Computed values

formula	space group	theory	result	observed
MnGeP₂	I4̄2d	vdW-DF3-opt2	volume 20 Å³ per atom	-
brucite Mg(OH)2	P-3m1	HSEsol	isotropic shear modulus 43.5 GPa; isotropic Young's modulus 104 GPa; isotropic Poisson's ratio 0.195; elastic constant C11 176 GPa; elastic constant C12 50.2 GPa; elastic constant C13 13.4 GPa	shear modulus = 35.8 GPa (Brillouin elastic constants), C11 = 156.7 GPa (brucite, trigonal, single crystal, 300 K, Brillouin scattering), C12 = 44.4 GPa (brucite (CdI2-type, trigonal), single crystal, 300 K, Brillouin spectroscopy), C13 = 12 GPa (brucite, trigonal, single crystal, 300 K, Brillouin scattering)
La₂MgTiO₆	P2₁/c	revPBE	volume 13 Å³ per atom	volume = 12.10 Å³/atom (diffraction)
CoSb₃	Im3̄	optB88-vdW	isotropic shear modulus 56.8 GPa; isotropic Young's modulus 139 GPa; isotropic Poisson's ratio 0.222; elastic constant C11 179 GPa; elastic constant C12 35.5 GPa; elastic constant C13 35.5 GPa	shear modulus = 57 GPa (skutterudite, 298 K, 95% dense), Young's modulus = 148 GPa (skutterudite, 298 K, 99% dense), Poisson's ratio = 0.22